Simulation summary

Experiment gives SnO2 (P42/mnm) a volume of 11.97 Å³/atom (diffraction).
Task: estimate the PBE result for alpha-PbO2-type SnO<sub>2</sub> (Pbcn, #60).
Answer: atomic volume 13 Å³ per atom

Q: What does PBE give for Ga<sub>3</sub>Al<sub>3</sub>N<sub>5</sub>As (Cm, #8) ((001)-plane biaxial strain: -1%)?
A: The atomic volume is 13 Å³ per atom.

Task: estimate the PET-OMat-S (machine-learned potential) result for Zn4S3Se (P3m1) (+2% biaxial strain in the (0001) plane).
Answer: atomic volume 22 Å³ per atom

Q: What does LDA give for ordered In<sub>0.875</sub>Al<sub>0.125</sub>P<sub>0.25</sub>As<sub>0.75</sub> (Pm, #6)?
A: The atomic volume is 26 Å³ per atom.

Task: estimate the rigid-ion Morse (force field) result for ordered Mg<sub>0.5</sub>Zn<sub>0.5</sub>O (P3m1, #156) (+0.8% uniaxial strain parallel to [0001]).
Answer: atomic volume 12 Å³ per atom

Task: estimate the r2SCAN result for HfZr2MoN4 (C2/m).
Answer: atomic volume 11 Å³ per atom

Q: What does SevenNet-0 (machine-learned potential) give for Sr2BiTaO6 (Pmm2)?
A: The atomic volume is 17 Å³ per atom.

Q: What does LDA give for AgSb<sub>2</sub>Au (Cmmm, #65) (at 4.5 GPa)?
A: The atomic volume is 20 Å³ per atom.

Measurements on unstrained Ag (Fm-3m) find a volume of 17.06 Å³/atom (diffraction).
Q: What does CHGNet 0.3.0 (machine-learned potential) give for Ag (C2/m, #12) ((001)-plane biaxial strain: +1.2%)?
A: The atomic volume is 18 Å³ per atom.

Q: What does PET-OMat-S (machine-learned potential) give for MgGeN<sub>2</sub> (P3m1, #156)?
A: The atomic volume is 12 Å³ per atom.

Task: estimate the PBEsol result for ordered GaP<sub>0.75</sub>As<sub>0.25</sub> (P-4m2, #115) ((001)-plane biaxial strain: -2.4%).
Answer: atomic volume 21 Å³ per atom

Task: estimate the revPBE result for Ni4PdCuSn2 (R-3m).
Answer: atomic volume 14 Å³ per atom